Compound & Space group & System & Functional & Remark & Result & observed \\
\hline
RbNa5S6 & Amm2 & +3% biaxial strain in the (010) plane & LDA & - & lattice parameter a 5.374 Å; unit-cell edge length b 12.99 Å; c 8.049 Å; calculated density 2.322 g/cc; ⟨dNN⟩ 2.498 Å; shortest S–neighbor distance in the first coordination shell 2.119 Å & - \\
lanthanum tantalate & P-4m2 & - & SevenNet-l3i5 (machine-learned potential) & - & V/N 13 Å^3/atom & LaTaO4 (Cmc21): volume = 13.72 Å³/atom (diffraction) \\
hcp hafnium & - & - & r²SCAN & doubtful & ⟨dNN⟩ 3.119 Å; mean Hf-site bond distance (CN = 12) 3.157 Å & - \\
MoO3 & Cmcm & -2.4% biaxial strain in the (010) plane & rev-vdW-DF2 & doubtful & unit-cell edge length b 15.04 Å & - \\
rock-salt silver chloride & - & started as P21/m & r²SCAN & doubtful: it includes the strain energy of another functional's geometry & heat of formation -0.6 eV per atom & formation enthalpy = -127.1 kJ/mol (chlorargyrite, 298.15 K) \\
V2STe2 & P3m1 & - & GGA-PBE & - & V/N 22 Å^3/atom & - \\
cesium bromide & Fm-3m & on the lattice of RbBr & GGA-PBEsol & - & average high-frequency dielectric constant 2.918; mean long-wavelength refractive index 1.708; extraordinary minus ordinary refractive index 0.000 & unstrained CsBr (8-coordinated Cs): refractive index = 1.698 (at 589 nm); unstrained CsBr (Pm-3m): electronic permittivity = 2.78 (square of refractive index) \\
Li2Sn & Fm-3m & - & vdW-DF-C09 & - & lowest optical-branch frequency at the BZ center (negative for an imaginary mode) 297.6 cm^-1 & - \\
SnWO5 & Pm & -3.6% uniaxial strain along [001] & GGA-PBEsol & - & computed band gap Eg 0.5 eV & - \\
PbSiC2 & P-4m2 & - & LDA & - & mh* (harmonic average over directions) 0.286 m0 & - \\
SiSn & Cm & +1% biaxial strain in the (100) plane & GGA-PBEsol & - & lattice parameter a 13.98 Å; unit-cell edge length b 4.257 Å; c 7.412 Å; calculated density 4.488 g/cc; ⟨dNN⟩ 2.490 Å; shortest Si–neighbor distance in the first coordination shell 2.358 Å & - \\
MgCdSn2O6 & R3 & +1% biaxial strain in the (0001) plane & GGA-PBE & - & lattice parameter a 5.510 Å; c 14.53 Å; calculated density 6.132 g/cc; ⟨dNN⟩ 2.104 Å; shortest O–neighbor distance in the first coordination shell 2.080 Å; d_max from O to its first coordination shell 2.243 Å & - \\
WC-type tantalum nitride & - & - & GGA-PBE & without LO-TO splitting & maximum zone-center phonon frequency (no LO-TO splitting) 533 cm^-1 & - \\
PbCdPF & P4/nmm & on the lattice of CaCdPF & LDA & - & computed band gap Eg 0.4 eV & - \\
In2AlPSb2 & Cm & +1.6% biaxial strain in the (001) plane & PET-OMAD-S (machine-learned potential) & - & V/N 30 Å^3/atom & - \\
chalcopyrite MgSiAs2 & I-42d & - & GGA-PBE & - & V/N 24 Å^3/atom & - \\
TaNb3CN3 & Pmm2 & +0.5% uniaxial strain along [001] & GGA-PBEsol & - & lattice parameter a 2.852 Å; unit-cell edge length b 2.954 Å; c 10.27 Å; calculated density 9.859 g/cc; ⟨dNN⟩ 2.213 Å; shortest N–neighbor distance in the first coordination shell 2.202 Å & - \\
GeSiO3 & Amm2 & - & PW91 & - & electron band mass 0.57 m0 & - \\
MnFeCo2 & Cmm2 & - & PET-OMat-S (machine-learned potential) & - & Hill shear modulus 40.76 GPa; aggregate Young's modulus Y (VRH) 110.7 GPa & - \\
Na2MgZnAs2 & P-4m2 & +2% biaxial strain in the (001) plane, other dimensions held & GGA-PBEsol & - & energy relative to the unstrained structure 4.010 meV/atom; mean in-plane stress σ∥ (positive = tensile) 1.784 GPa & - \\
PbCdSSe & P-6m2 & - & rev-vdW-DF2 & - & heat of formation -0.4 eV per atom & - \\
CsGeBrI2 & P4/mmm & - & PET-MAD-S 1.6 (machine-learned potential) & without LO-TO splitting & maximum zone-center phonon frequency (no LO-TO splitting) 66 cm^-1 & - \\
Ho2V2O7 & Fd-3m & - & PBE+U & - & heat of formation -3.3 eV per atom & - \\
LiNbSO & P2221 & - & SevenNet-l3i5 (machine-learned potential) & doubtful: it relaxed to a cell whose proportions differ from the given one's by over 8% & V/N 16 Å^3/atom & - \\
HfSnSe2Te2 & Pm & - & r²SCAN+D3(BJ) & - & V/N 30 Å^3/atom & - \\
Ti2TaAl3 & Pmmm & +3% biaxial strain in the (100) plane & GGA-PBE & - & density of states within about 0.2 eV of the Fermi energy 0.695 states/eV per atom; energy relative to the unstrained structure 24.54 meV/atom; mean in-plane stress σ∥ (positive = tensile) 7.217 GPa & - \\
Y2NiSi3 & P-6m2 & - & GGA-PBEsol & - & computed band gap Eg 0.0 eV & - \\
BaSrF2Cl2 & Imma & +1.5% uniaxial strain along [001] & HSE06@PBE & - & computed lowest direct bandgap 7.083 eV & - \\
HgZnSe2 & P3m1 & +1% uniaxial strain along [0001] & GGA-PBEsol & - & V/N 26 Å^3/atom & - \\
CsPbSnCl5 & Fmmm & - & GGA-PBE & - & computed band gap Eg 3.1 eV & - \\
Sn3Si7C2 & P3m1 & at 8 GPa & GGA-PBEsol & - & lattice parameter a 3.782 Å; c 18.51 Å; calculated density 4.176 g/cc; ⟨dNN⟩ 2.200 Å; shortest Sn–neighbor distance in the first coordination shell 2.089 Å; d_max from Sn to its first coordination shell 2.509 Å & - \\
Li2TaPO6 & R-3 & - & GGA-PBE & - & computed band gap Eg 3.6 eV & - \\